okayamalite (Ca$_{2}$B$_{2}$SiO$_{7}$), +2% strain applied along the [100] axis by GW (G0W0@PBEsol) => calculated bandgap energy 8.19 eV
monoclinic Mo$_{2}$W$_{4}$Nb (Cm), -1.5% isotropic strain within the (001) plane by SevenNet-0 (machine-learned potential) => energy difference ΔE with respect to the unstrained lattice 5.397 meV/atom, mean biaxial stress (tension positive) -3.807 GPa
cubic lithium gallium nitride (Ia$\bar{3}$) by SG4 => CBM effective mass 0.33 m_0
tetragonal GaNaS$_{2}$ (I$\bar{4}$2d) by DFT-LDA => atomic volume 21.9 Å³ per atom
trigonal Mg$_{2}$SiS$_{4}$ (P$\bar{3}$m1), -2% strain applied along the [11$\bar{2}$0] axis by r2SCAN meta-GGA => harmonic mean of the directional hole effective masses 1.185 m_0, energy difference ΔE with respect to the unstrained lattice 1.737 meV/atom, axial stress under uniaxial loading (tensile positive) -1.389 GPa
tetragonal RuSc$_{2}$Mg (P4/mmm) by PBEsol+DMFT => largest long-lived d-shell local moment in the paramagnetic state 0.054 μB, instantaneous d-shell moment (maximum over sites) 1.438 μB, quasiparticle mass enhancement 1/Z 1.025
cubic Rh$_{3}$Pu (Pm$\bar{3}$m), +2% isotropic strain within the (110) plane by PET-OMat-S (machine-learned potential) => atomic volume 16.8 Å³ per atom [measured: unstrained Rh3Pu (Pm-3m): volume = 16.51 Å³/atom (diffraction)]
rhombohedral Ag$_{3}$Pt$_{4}$ (R3) by HSE06 hybrid DFT => density of electronic states g(E) within roughly 0.2 eV on either side of the Fermi level 0.405 states/eV per atom
hexagonal LiSrAs (P6$_{3}$/mmc) by DFT (PBEsol) => CBM effective mass 0.40 m_0
La7YO12 (Pm), -1.6% biaxial strain in the (001) plane by DFT (PBEsol) => atomic volume 14.9 Å³ per atom
tetragonal LaCaN (P4/nmm) by DFT (PBEsol) => formation energy from the elements -0.76 eV per atom
RbKMg2BiSb (Aem2) by rMS-RPBEl (remark: doubtful: it includes the strain energy of another functional's geometry) => formation energy from the elements -0.50 eV per atom